Computed values

Calculations on a neutral O vacancy in Ca2HfTiO6 in P21/c (O-rich) with PBE0 yield an E_form of 6.55 eV.
Calculations on Li2La8Si6O24(O2) in P-6 with r²SCAN yield a total magnetic moment per atom of 0.00 μB per atom.
With r²SCAN, we obtain for a (0001) slab of Ta6Au5C4 in R-3m a r2SCAN E_ads(H2O, molecular) of -0.29 eV.
Calculations on a (11-23) slab of CaPa2CO4 in R-3m with r²SCAN yield a surface energy σ of 1.09 J m⁻².
With r2SCAN+rVV10, we obtain for β-Ag2Te a K0 of 38 GPa. When it is measured, the bulk modulus is 66.48 GPa (monoclinic beta-Ag2Te, powder, 300 K, high-pressure XRD).
Calculations on perovskite CaRhO3 in Pnma with r²SCAN yield a calculated density of 5.63 g/cm^3, an energy above the convex hull of competing phases of 25 meV atom⁻¹, a cohesive energy of 5.10 eV per atom and a N(EF) of 0.35 per eV per atom.
Calculations on Ce3ON3 in I-43m with r²SCAN yield a K0 of 82 GPa.
Calculations on B6N5 in P21/c with r²SCAN yield a maximum magnetic moment on an individual atom of 0.04 μB, a magnetization of 0.02 T and an absolute value of the spin polarization at EF of 74 %.